Calculations on orthorhombic Ta2NbN3 (Ima2) with PBEsol+DMFT yield a maximum long-time d-shell magnetic moment in the paramagnetic phase of 0.052 μB, a max. d-shell μ_inst of 1.573 μB and a mass enhancement m*/m of 1.023.
With r²SCAN, we obtain for monoclinic SrBiBS4 (C2/m) (-1.2% (100) biaxial strain) (remark: without LO-TO splitting) a highest phonon wavenumber at q = 0 (without LO–TO splitting) of 910 cm^-1.
With vdW-DF-C09, we obtain for tetragonal K2ZnGeO4 (I-4) an effective mass of electrons of 0.39 m₀.
Measurements on unstrained AgInSe2 (I-42d) find a volume of 27.00 Å³/atom (diffraction). Calculations on rhombohedral silver indium selenide (AgInSe2) (R-3m) (under uniaxial strain of +0.75% in the [1-100] direction) with LDA yield a mean atomic volume of 21.2 Å³/atom.